DFT results

Compound & Space group & System & measured & Method & Remark & Result \\
\hline
Fe$_{2}$PtPdNi$_{4}$ & P4/mmm & - & - & SevenNet-0 (machine-learned potential) & - & lowest optical phonon at the zone centre (negative if imaginary) 79.33 cm⁻¹ \\
CrCo$_{2}$NiN & P4/mmm & - & - & PBEsol & - & density 8.038 g/cm³; mean distance to the nearest neighbour 1.991 Å; lattice constant a 3.666 Å; lattice constant c 3.729 Å; mean distance from the Ni site to its 12 nearest neighbours 2.607 Å \\
Be2Br3I & Cm & - & - & r2SCAN+D3(BJ) & - & hole mass (harmonic mean over directions) 2.660 m_e \\
Sn$_{4}$SeS$_{3}$ & Cm & Cm order with 40% unlike pairs & - & PET-MAD-S 1.6 (machine-learned potential) & doubtful: it includes the strain energy of another functional's geometry & energy relative to the Cm order with 50% unlike pairs 0.282 meV/atom \\
FeS$_{2}$I & C2/m & - & - & PBEsol & - & lattice constant a 6.013 Å; lattice constant b 3.477 Å; lattice constant c 7.695 Å; density 5.287 g/cm³; mean distance to the nearest neighbour 2.362 Å; β of the conventional cell 105.5 ° \\
Fr$_{2}$AsOF$_{5}$ & I4mm & at 1.5 GPa & - & HSE06 & - & theoretical band gap 5.2 eV \\
Ba$_{2}$SrGaO & P4/mmm & - & - & PBEsol & - & elastic constant C33 71.11 GPa; elastic constant C44 23.96 GPa; Poisson's ratio (Hill average) 0.257; longitudinal speed of sound in a polycrystal 3.653 km/s; transverse speed of sound in a polycrystal 2.089 km/s; elastic Debye temperature 224.6 K \\
TlCuGa$_{2}$Te$_{4}$ & I-42m & - & - & r2SCAN & - & density of states within about 0.2 eV of the Fermi level 0.497 states/eV per atom \\
Hf$_{6}$C$_{2}$B & P-31m & P-31m order with 33% unlike pairs & - & PBEsol & - & density of states within about 0.4 eV of the Fermi level 0.754 states/eV per atom; energy relative to the P-31m order with 67% unlike pairs 15.21 meV/atom \\
Ti$_{2}$Cr & I4/mmm & -1.5% biaxial strain in the (001) plane & - & TASK & - & theoretical band gap 0.0 eV \\
IrIn$_{2}$BiO$_{8}$ & Cmmm & - & - & r2SCAN & - & net moment 0.2 μB/atom \\
Rh$_{4}$GaGe$_{3}$ & R3 & on the lattice of Fe4GaGe3 & - & r2SCAN & - & theoretical band gap 0.0 eV \\
CmCl$_{3}$ & P6$_{3}$/m & - & - & PBEsol+U & - & volume 24 Å³/atom \\
CuGaOSe & P3m1 & at 7.5 GPa & - & HSE03 & - & theoretical smallest direct gap 0.705 eV \\
Ni$_{2}$PtAl$_{3}$ & P3m1 & -1% biaxial strain in the (10-10) plane & - & r2SCAN & - & lattice constant c 11.97 Å; density 8.203 g/cm³; mean distance to the nearest neighbour 2.453 Å; shortest distance from Ni to its first shell of neighbours 2.400 Å; longest distance from Ni to its first shell of neighbours 2.786 Å; strain normal to the (10-10) plane 1.046 % \\
AlGa & R-3m & -0.5% biaxial strain in the (0001) plane & - & PBEsol & doubtful: the k-mesh, or the interpolation on it, may be too coarse; without LO-TO splitting & top optical phonon 262 cm-1 \\
GaBN$_{2}$ & P3m1 & - & - & SCAN & - & mean electron mass 0.35 m_e \\
In$_{5}$GaP$_{5}$Sb & Pmm2 & - & - & HSE06 & - & theoretical band gap 0.8 eV \\
TaMnNiRh & I-4m2 & -0.75% uniaxial strain along [001] & - & PET-OMat-S (machine-learned potential) & - & volume 14 Å³/atom \\
SnSbAs$_{2}$ & R3m & - & - & RPA@r2SCAN & doubtful: it includes the strain energy of another functional's geometry & energy of formation 0.1 eV/atom \\
ZrNbMn$_{4}$ & F-43m & spins parallel & - & r2SCAN & doubtful & volume 14 Å³/atom \\
Ga$_{4}$SnSb$_{2}$Te & Fmm2 & +0.8% biaxial strain in the (001) plane & - & PBEsol & - & energy relative to the unstrained cell 0.857 meV/atom; mean in-plane stress, positive in tension 0.585 GPa \\
CoNiPt$_{2}$ & P-6m2 & - & - & r2SCAN & - & volume 13 Å³/atom \\
C$_{18}$H$_{12}$N$_{4}$ & P-1 & at 1.5 GPa & - & r2SCAN+D3(BJ)-ATM & doubtful & hole mass (harmonic mean over directions) 0.594 m_e \\
carbon disulfide (CS$_{2}$) & P4$_{2}$/mnm & +2.25% biaxial strain in the (001) plane, other dimensions held & - & LDA & - & lowest optical phonon at the zone centre (negative if imaginary) 36.55 cm⁻¹ \\
Be2Ag4SiGeTe8 & Amm2 & - & - & PBEsol & - & energy of formation -0.1 eV/atom \\
Ta$_{4}$AlSn & I422 & - & - & r2SCAN+SOC & - & volume 18 Å³/atom \\
Tl$_{2}$SeCl$_{4}$Br$_{2}$ & I4/mmm & -1.5% biaxial strain in the (001) plane & - & HSE06 & - & mean electron mass 0.53 m_e \\
GaAl$_{3}$P$_{2}$As$_{2}$ & Cmm2 & - & - & BEEF-vdW & - & volume 22 Å³/atom \\
Mn3SnGe2 & P6/mmm & - & - & HSE06 & - & net moment 1.4 μB/atom \\
C$_{6}$H$_{5}$I$_{2}$N & P2$_{1}$2$_{1}$2$_{1}$ & - & volume = 14.58 Å³/atom (200 K, diffraction) & r2SCAN+D3(BJ) & - & volume 14 Å³/atom \\
Na2CaGe & Fm-3m & - & - & PET-OMAD-S (machine-learned potential) & - & volume 24 Å³/atom \\